Calculated properties

formula, symmetry, system, functional, remark, result, lab value
TiPt2S2Se4, Cm, -, rVV10, -, bulk modulus 43 GPa, -
AgNiSrZn2, "Cmcm, No. 63", -, HSE06, -, lowest optical phonon at the zone centre (negative if imaginary) 56.79 cm⁻¹, -
Mg2O7SrTi2, "Imm2, No. 44", under 8 GPa, DD-r²SCANH+SOC, -, theoretical band gap 4.35 eV, -
NaSeTeY, "I212121, No. 24", "+1.6% (001) biaxial strain, out-of-plane dimension fixed", r2SCAN, without LO-TO splitting, top optical phonon 220 cm-1, -
SnPbCdO2Cl2, Cm, -, r²SCAN+rVV10, -, density 6.137 g/cm³; mean distance to the nearest neighbour 2.336 Å; lattice constant a 12.38 Å; lattice constant b 3.718 Å; lattice constant c 7.858 Å; β of the conventional cell 125.9 °, -
iron thiochromite, "C2/m, No. 12", under 3 GPa, PET-OMat-S (machine-learned potential), without LO-TO splitting, top optical phonon 411 cm-1, "FeCr2S4 (cubic spinel, Fd-3m) at ambient pressure: highest zone-centre phonon = 380 cm⁻¹ (single crystal, FIR reflectivity)"
AgInTe5Zn3, "P1, No. 1", -, MACE-MPA-0 (machine-learned potential), -, lowest optical phonon at the zone centre (negative if imaginary) 33.37 cm⁻¹, -
AsCaClO2, "P21/m, No. 11", -, SevenNet-0 (machine-learned potential), without LO-TO splitting, top optical phonon 663 cm-1, -
Ba2O6RuZn, "Fm-3m, No. 225", [111] axis strained uniaxially by -1%, CHGNet 0.3.0 (machine-learned potential), not the ground state, lowest optical phonon at the zone centre (negative if imaginary) -72.77 cm⁻¹, -
AgCdY2, "P4/mmm, No. 123", -, r2SCAN, -, density of states within about 0.2 eV of the Fermi level 0.747 states/eV per atom; mean Fermi velocity 3.761 10⁵ m/s, -
AuBaGe2In, "I4mm, No. 107", lattice fixed to that of BaAuAlGe2, WC, -, theoretical band gap 0.00 eV, -
MnWB4, Immm, -, r2SCAN, doubtful; without LO-TO splitting, top optical phonon 862 cm-1, -
PtTiW2, "Ama2, No. 40", -, r²SCAN+SOC, -, density of states within about 0.2 eV of the Fermi level 0.841 states/eV per atom, -
ilmenite-type lithium metaniobate, -, (11-20) in-plane biaxial strain of -2%, CHGNet 0.3.0 (machine-learned potential), -, lowest optical phonon at the zone centre (negative if imaginary) 124.8 cm⁻¹, -
Ga4Ir2Sc, "R-3m, No. 166", -, HSE06, -, density of states within about 0.2 eV of the Fermi level 0.355 states/eV per atom, -
Si2Sb2TeSe5, P1, at 3 GPa, EV93, -, theoretical smallest direct gap 0.616 eV, -
InAlN2, R-3m, +3.6% biaxial strain in the (0001) plane, r2SCAN, -, strain normal to the (0001) plane -1.302 %, -
Mo2Te8TiW, "Pmm2, No. 25", -, r²SCAN+rVV10, doubtful: the cell's symmetry or starting geometry may have kept it from a lower structure; without LO-TO splitting, top optical phonon 287 cm-1, -
Al2NP, "R3m, No. 160", (0001) in-plane biaxial strain of -4.5%, HSE06, -, theoretical band gap 0.00 eV, -
Al2Mo, "Cmmm, No. 65", -, HSE06, -, elastic Debye temperature 547.7 K, -
AsI6Li2Tl, "R-3, No. 148", [0001] axis strained uniaxially by -1%, HSE06, -, volume 38.1 Å³/atom, -
tripotassium orthovanadate, "I-42m, No. 121", (001) in-plane biaxial strain of -2%, PBEsol, without LO-TO splitting, top optical phonon 819 cm-1, -
Zn3S2Te, P3m1, "-1.5% biaxial strain in the (0001) plane, other dimensions held", PBEsol, -, "energy relative to the unstrained cell 6.204 meV/atom; mean in-plane stress, positive in tension -2.513 GPa", -
ordered Si0.25Ge0.75O2, "P-4, No. 81", -, r2SCAN, -, density 3.316 g/cm³; mean distance to the nearest neighbour 1.692 Å; lattice constant a 4.988 Å; lattice constant c 7.526 Å; mean distance from Si to its 4 nearest neighbours 1.625 Å; mean distance from Ge to its 4 nearest neighbours 1.740 Å, -